1. TaNbV2C3 (tantalum niobium vanadium carbide) (space group R3m): DFT (r2SCAN) cell volume per atom 11.1 Å3/atom
2. CuFe2IO6 (space group R3): hybrid DFT (HSE06) magnetic moment 0.00 μ_B/atom
3. HgAlInSe4 (mercury aluminum indium selenide) (space group I-4): DFT (LDA) cell volume per atom 26.0 Å3/atom
4. Be2HgZnS4 (space group R3m): hybrid DFT (HSE06) calculated smallest valence-to-conduction band gap at the same k-point 2.128 eV
5. NiWO4 (nickel tungsten oxide) (space group P2/c), -0.75% (010) biaxial strain: DFT (r2SCAN) (remark: not the ground state) cell volume per atom 10.5 Å3/atom [expt.: unstrained NiWO4 (P2/c): volume = 10.65 Å³/atom (diffraction)]
6. InAl3PSb3 (space group Pmm2): DFT (r2SCAN) (remark: without LO-TO splitting) highest Γ-point phonon frequency 373 cm⁻¹
7. Ag2WSe4 (silver tungsten selenide) (space group I-42m): hybrid DFT (HSE06) calculated band gap 1.69 eV
8. SiSSe (space group C2/m), at 2 GPa: HSE06+D3 calculated smallest valence-to-conduction band gap at the same k-point 3.584 eV